Computed values

With PBE0@PBE, we obtain for hexagonal La₂O₃ (No. 164) (at a pressure of 9 GPa) a calculated bandgap energy of 6.4 eV. In experiments on La2O3 (P-3m1) at ambient pressure, the band gap is 5.7 eV.
Calculations on antifluorite Li2S (Fm-3m) (+3.6% biaxial strain in the (110) plane, other dimensions held) with PBE0@PBE yield a calculated bandgap energy of 5.0 eV.
Calculations on hexagonal CdH₂O₂ with r²SCAN+rVV10 yield a calculated bandgap energy of 2.2 eV. When CdH2O2 (P-3m1) is measured, the band gap is 4.45 eV (nanostructure, 40 nm, optical absorption).
Calculations on HfTiSn3S5Se5 (P3m1) (-2.25% biaxial strain in the (0001) plane) with PBE0 yield a calculated bandgap energy of 1.1 eV.